formula & space group & case & functional & remark & result & expt. \\
\hline
Rb$_{2}$Au$_{2}$Se$_{3}$S & Amm2 & - & r2SCAN & - & volume 29.2 Å³/atom & - \\
GaAlNP & R3m & at a pressure of 2 GPa & TPSS & - & volume 15.5 Å³/atom & - \\
Bi$_{3}$AlIn$_{4}$Sb$_{2}$ & #5 & - & LDA & doubtful: it includes the strain energy of another functional's geometry & energy of mixing from In4AlSb5 and In4AlBi5 in the I-4 structure 1.952 meV/atom & - \\
Co5Pd & P-3m1 & at 15 GPa & LDA & - & density of states within about 0.2 eV of the Fermi level 1.115 states/eV per atom; spin polarisation near the Fermi level -65.26 %; largest spin moment on one atom 1.648 μB & - \\
NbPdGe & P$\bar{6}$2m & - & optB88-vdW & - & volume 16.3 Å³/atom & - \\
Sb$_{2}$S$_{2}$Se & R$\bar{3}$m & at a pressure of 1.5 GPa & HSE12 & - & calculated smallest direct gap 0.839 eV & Sb2S2Se (alloy, Pnma): band gap = 1.42 eV (film, optical transmission) \\
InAl$_{3}$Ga$_{2}$N$_{6}$ & Cm & biaxially strained by -1.5% in the (001) plane & PBEsol & without LO-TO splitting & highest zone-center phonon 762 cm-1 & - \\
ZrCuAg & I4mm & - & PBEsol & - & resistivity times mean free path, ρλ (mean over directions) 22.39 10⁻¹⁶ Ω m²; resistivity times mean free path, ρλ (in the basal plane) 17.21 10⁻¹⁶ Ω m²; resistivity times mean free path, ρλ (along c) 56.30 10⁻¹⁶ Ω m²; Poisson's ratio (Hill average) 0.410 & - \\
Li$_{3}$MoO$_{3}$F$_{3}$ & R3 & at a pressure of 4.5 GPa & PBEsol & - & volume 9.6 Å³/atom & - \\
Cu$_{2}$InGaO$_{4}$ & C2/m & - & PBEsol & doubtful & hole mass (harmonic mean over directions) 2.827 m_e & - \\
HfTi$_{3}$C$_{4}$ & Pm$\bar{3}$m & - & PBEsol & - & density of states within about 0.2 eV of the Fermi level 0.145 states/eV per atom; shear modulus (Hill average) 185.5 GPa; Young's modulus (Hill average) 448.7 GPa; elastic constant C11 537.6 GPa; elastic constant C12 117.8 GPa; elastic constant C44 170.7 GPa & - \\
NbW & Imma & - & HSE06 & - & density of states within about 0.4 eV of the Fermi level 0.621 states/eV per atom & - \\
BeAl$_{2}$SiP$_{4}$ & I$\bar{4}$2m & - & PBEsol & doubtful & mean electronic relative permittivity 9.036; long-wavelength refractive index (mean over directions) 3.006 & - \\
Cu$_{2}$ZnI$_{4}$ & I$\bar{4}$2m & uniaxial strain ε = +2% along [100] & PBEsol & - & static dielectric constant 7.2 & - \\
InTaSe4 & P2/c & +2% uniaxial strain along [100], other dimensions held & r2SCAN & - & density of states within about 0.4 eV of the Fermi level 0.133 states/eV per atom; energy relative to the unstrained cell 2.463 meV/atom; uniaxial stress, positive in tension 1.581 GPa & - \\
MgZnO$_{2}$ & Pmmn & biaxially strained by +1.5% in the (100) plane & r2SCAN & - & longest distance from O to its first shell of neighbours 2.155 Å; strain normal to the (100) plane -0.918 % & - \\
Cd4Hg2S4TeSe & P1 & +4.5% biaxial strain in the (001) plane, other dimensions held & r2SCAN & without LO-TO splitting & highest zone-center phonon 251 cm-1 & - \\
TiMoN & P4/nmm & - & PET-OMAD-S (machine-learned potential) & without LO-TO splitting & highest zone-center phonon 645 cm-1 & - \\
In3Al2P3As2 & Imm2 & +1% biaxial strain in the (001) plane & r2SCAN & - & lowest optical phonon at the zone centre (negative if imaginary) 49.82 cm⁻¹ & - \\
coloradoite (HgTe) & - & - & PBEsol & doubtful: two programs disagree under PBEsol & mean lattice thermal conductivity at 300 K 2.263 W/(m K); mean lattice thermal conductivity at 300 K with a single isotope of each element 2.273 W/(m K) & thermal conductivity = 2 W/(m K) (298 K, undoped) \\
NbCu$_{3}$ & I4/mmm & - & PET-OMat-S (machine-learned potential) & without LO-TO splitting & highest zone-center phonon 232 cm-1 & - \\
Pb$_{5}$SnTe$_{6}$ & C2/m & biaxially strained by +2.25% in the (100) plane & HISS & - & calculated band gap 0.82 eV & - \\
ZrTaB$_{4}$ & Immm & - & r2SCAN & - & calculated band gap 0.00 eV & - \\
LaYCo & Immm & uniaxial strain ε = +1.6% along [100] & HSE06 & - & calculated band gap 0.00 eV & - \\
Zr2S & P-3m1 & - & r²SCAN-L & - & calculated band gap 0.00 eV & - \\
CaF2 & P42/mnm & - & RS-DDH & - & calculated band gap 11.88 eV & CaF2 (Fm-3m): band gap = 12.5 eV \\
CaIn$_{2}$O$_{4}$ & Cmcm & biaxially strained by +1.5% in the (100) plane & r2SCAN & - & lowest optical phonon at the zone centre (negative if imaginary) 53.51 cm⁻¹ & - \\
Zn$_{4}$SiGeO$_{8}$ & F$\bar{4}$3m & - & r2SCAN & - & lowest optical phonon at the zone centre (negative if imaginary) 98.34 cm⁻¹; mean lattice thermal conductivity at 300 K 8.537 W/(m K); mean lattice thermal conductivity at 300 K with a single isotope of each element 8.693 W/(m K) & - \\
GaAl3N3Sb & Amm2 & - & PBEsol & - & density of states within about 0.2 eV of the Fermi level 0.148 states/eV per atom & - \\
BSi$_{2}$As & I$\bar{4}$2d & biaxially strained by +1.5% in the (001) plane & r²SCAN+D3(BJ) & - & energy relative to the unstrained cell 5.211 meV/atom; mean in-plane stress, positive in tension 3.404 GPa & - \\
GdSiO & C2/m & uniaxial strain ε = +2% along [11$\bar{2}$0] & MACE-MPA-0 (machine-learned potential) & - & highest zone-centre vibration of the computed cell 465.9 cm⁻¹; energy relative to the unstrained cell 3.358 meV/atom; uniaxial stress, positive in tension 3.002 GPa & - \\
Y$_{2}$BiO$_{2}$ & I4/mmm & - & rev-vdW-DF2 & - & lowest optical phonon at the zone centre (negative if imaginary) 61.16 cm⁻¹ & - \\